Calculated properties

| Compound | Symmetry | System | expt. | Theory | Remark | Result |
|---|---|---|---|---|---|---|
| Ta<sub>3</sub>Hf<sub>2</sub>C<sub>5</sub> | Immm, orthorhombic | (010) slab, 4.5 Å film | - | DFT (PBEsol) | doubtful | electronic density of states near the Fermi level (within about 0.2 eV) 0.250 states/eV per atom |
| Ge<sub>2</sub>SbAlTe<sub>5</sub> | P3m1, trigonal | phosphorus-for-tellurium substitution (next to 6 Ge), 1 in 20 | - | rev-vdW-DF2 | - | substitution energy 0.69 eV |
| Al<sub>2</sub>GaP<sub>3</sub> | C222, orthorhombic | neutral gallium vacancy, 24-atom cell, from the pure elements | - | DFT (PBE) | doubtful: it includes the strain energy of another functional's geometry | formation energy E<sub>f</sub> 4.23 eV |
| In<sub>5</sub>GaN<sub>6</sub> | P3m1, trigonal | neutral nitrogen vacancy (site 5 of 6), 36-atom cell | - | DFT (PBE) | - | average outward displacement of the defect's nearest neighbors -0.037 angstrom; maximum displacement of a host atom from its unrelaxed position 0.185 angstrom |
| CoAuGeSi | Pmn21 | (100) surface, 5.4 Å film | - | DFT (PBE) | doubtful: it includes the strain energy of another functional's geometry | γ<sub>surf</sub> 1.12 J/m2 |
| γ-TeO2 | P212121 | - | TeO2 (P41212): formation enthalpy -77.69 kcal/mol (298 K) | MS2 | doubtful: it includes the strain energy of another functional's geometry | formation energy per atom -1.16 eV/atom |
| ReMoS<sub>4</sub> | Pmma, orthorhombic | freestanding sheet, 2 layers | - | rev-vdW-DF2 | - | work function Φ 4.43 eV |
| PtSn<sub>2</sub>S<sub>3</sub>Se<sub>3</sub> | - | neutral sulfur vacancy (site 1 of 3) in a sheet, 27-atom cell | - | DFT (PBE) | doubtful | valence band maximum below the vacuum level 5.39 eV |
| PdPtFe<sub>2</sub> | Pmmm, orthorhombic | - | - | EAM (force field) | - | G<sub>H</sub> 57.72 GPa; modulus of elasticity (Hill average) 157.0 GPa; Poisson's ratio ν<sub>H</sub> in the Hill approximation 0.360; longitudinal wave velocity of the polycrystalline aggregate 4.475 km s⁻¹; S-wave velocity of the polycrystalline material 2.092 km s⁻¹; Debye temperature from elastic constants 298.2 K |
| anhydrite II (calcium sulfate) | - | (100) slab, 7.0 Å film | - | DFT (PBEsol) | - | γ<sub>surf</sub> 0.26 J/m2 |
| chromium sulfide bromide | Pmmn, orthorhombic | freestanding sheet, 2 layers | - | HSE03 | - | valence band maximum below the vacuum level 6.79 eV |
| β-Sn3N4 | P63/m | (0001) surface, 8.6 Å film | - | DFT (PBEsol) | - | electron affinity (EA) 5.74 eV |
| TaZrN<sub>2</sub> | P-3m1, trigonal | - | - | DFT (PBEsol) | - | cell volume per atom 11.4 A^3/atom |
| NiTeSe | P3m1, trigonal | iron-for-nickel substitution, 1 in 9 | - | rev-vdW-DF2 | - | electronic density of states near the Fermi level (within about 0.4 eV) 0.556 states/eV per atom; spin polarization near E<sub>F</sub> -7.22 %; maximum local spin moment 0.567 μB |
| hafnium silicate | I4<sub>1</sub>md, tetragonal | - | HfSiO4 (I41/amd): volume 10.73 Å³/atom (diffraction) | MACE-MPA-0+D3(BJ) (machine-learned potential) | - | cell volume per atom 10.1 A^3/atom |
| ordered Mg<sub>0.5</sub>Cd<sub>0.25</sub>Zn<sub>0.25</sub>O | P3m1, trigonal | (11-20) slab, 8.4 Å film | - | DFT (PBE) | - | calculated band gap E<sub>g</sub> 1.58 eV |